First-principles data

| crystal | space group | theory | result | measured |
|---|---|---|---|---|
| MgPdIr2O6 | Cmmm | r2SCAN | second-order elastic constant C11 325 GPa; second-order elastic constant C12 155 GPa; second-order elastic constant C13 126 GPa; second-order elastic constant C22 328 GPa; second-order elastic constant C23 138 GPa; second-order elastic constant C33 390 GPa | - |
| cubic KAg3Mg4F12 | Im-3, cubic | r2SCAN | E_hull 2 meV atom⁻¹; crystal binding energy relative to isolated atoms 4.32 eV atom⁻¹; density 4.73 g/cm^3 | - |
| monoclinic BaRhAuBi2 | P21/m, monoclinic | r2SCAN+rVV10 | formation enthalpy -0.58 eV atom⁻¹ | - |
| tetragonal Ti4RhIn3 | P4/mmm, tetragonal | r2SCAN | small-sphere absorption in water over the 400–700 nm range 14 μm²/μm³; small-sphere absorption in water over the 700–1350 nm range 4.8 μm²/μm³ | - |
| TaNiP2 | Pnma | r2SCAN | magnitude of the Ni quadrupole coupling constant 10.5 MHz; highest Ni NQR frequency 5.41 MHz | - |
| tetragonal Cu2Zn | I41/amd, tetragonal | r2SCAN | reflectivity (450 nm) 44 %; reflectivity (550 nm) 77 %; reflectivity (633 nm) 92 %; reflectivity (650 nm) 93 % | - |
| rhombohedral Y4Zn2GaAl | R-3m, rhombohedral | r2SCAN | plasma frequency ω_p 3.07 eV; square root of the mean-square Fermi velocity 3.76 ×10⁵ m/s; resistivity–mean free path product (ρλ) 22.6 ×10⁻¹⁶ Ω m²; lowest free-carrier plasma energy 3.04 eV; max. plasma freq. 3.08 eV; resistivity–mean free path product along the best axis 22.2 ×10⁻¹⁶ Ω m² | - |
| Ta3NbPt | P21/m | r2SCAN | real part of the relative permittivity at 633 nm -6.3; ε″(633 nm) 27 | - |
| orthorhombic In3AlTe4 | Pmn21, orthorhombic | r2SCAN+rVV10 | formation enthalpy -0.33 eV atom⁻¹ | - |
| monoclinic AgPdF4 | C2/m, monoclinic | r2SCAN | pressure derivative of the band gap -39.5 meV/GPa; calculated bandgap volume deformation potential α_V 2.53 eV; calculated V(∂E_g^dir/∂V) 1.07 eV; d ln M/d ln V -0.17; inverse volume compressibility 64.0 GPa | - |
| Mg5PdIn2Ga2 | P4/mbm | r2SCAN | EFG V_zz (Pd) -7.28 ×10²¹ V/m²; quadrupole asymmetry parameter for palladium 0.00; magnitude of the Pd quadrupole coupling constant 116 MHz; highest Pd NQR frequency 34.9 MHz; EFG V_zz (In) -6.59 ×10²¹ V/m²; quadrupole asymmetry parameter for indium 0.37 | - |
| Tl4CrI6 | Cccm | r2SCAN+U+rVV10 | volume 36.2 Å³/atom | volume = 35.57 Å³/atom (diffraction) |